Task: estimate the MACE-MPA-0 (machine-learned potential) result for PdTe2 [P-3m1] (-2% biaxial strain in the (0001) plane).
Answer: cell volume per atom 25 Å³/atom
In the lab, unstrained PdTe2 (P-3m1) shows a volume of 23.90 Å³/atom (113 K, diffraction).

Task: estimate the DFT (r2SCAN) result for Ga2O6ScY [No. 164].
Answer: cell volume per atom 12 Å³/atom

Task: estimate the DFT-PBEsol result for Ag3Cu5O4 [No. 8] ((001) biaxial strain, ε = +3%).
Answer: cell volume per atom 14 Å³/atom

Task: estimate the PET-OMat-S (machine-learned potential) result for Fe2Co3Ni2 [I4mm] (+2.4% uniaxial strain along [110]).
Answer: cell volume per atom 11 Å³/atom

Q: What does optB88-vdW give for SiSn [No. 51]?
A: The cell volume per atom is 28 Å³/atom.

Task: estimate the r2SCAN+D3(BJ) result for KCuCl2 [P4/mmm].
Answer: cell volume per atom 23 Å³/atom

Q: What does PET-OMAD-S+D3(BJ) (machine-learned potential) give for GaInS2 [No. 164]?
A: The cell volume per atom is 22 Å³/atom.

Q: What does PET-OMat-S (machine-learned potential) give for Ga2LuO6Sc [No. 164] (at 5 GPa)?
A: The cell volume per atom is 11 Å³/atom.

Task: estimate the DFT-PBE result for Ga2NP [No. 156].
Answer: cell volume per atom 16 Å³/atom

Q: What does DFT-PBE give for ScAgC2 [P4/nmm] (at 4 GPa)?
A: The cell volume per atom is 13 Å³/atom.

Q: What does PBE+D3(BJ) give for S3SeTaW [No. 156] ((0001) biaxial strain, ε = +0.5%)?
A: The cell volume per atom is 19 Å³/atom.

Task: estimate the DFT-PBE result for InGaAl2S6 [R3].
Answer: cell volume per atom 19 Å³/atom

Task: estimate the GFN1-xTB (tight binding) result for AsGa5InP5 [No. 156] (-1% uniaxial strain parallel to [0001]).
Answer: cell volume per atom 23 Å³/atom

Task: estimate the r2SCAN+D3(BJ) result for rutile MgF2 [P42/mnm] (-1.2% biaxial strain in the (001) plane).
Answer: cell volume per atom 11 Å³/atom
In the lab, unstrained MgF2 (P42/mnm) shows a volume of 10.88 Å³/atom (diffraction).

Task: estimate the PET-OMat-S (machine-learned potential) result for AgCoCu2 [No. 25] (+0.8% uniaxial strain parallel to [001]).
Answer: cell volume per atom 13 Å³/atom

Task: estimate the EAM (force field) result for Mo3Ta3W [No. 160] ((0001) biaxial strain, ε = -0.75%).
Answer: cell volume per atom 16 Å³/atom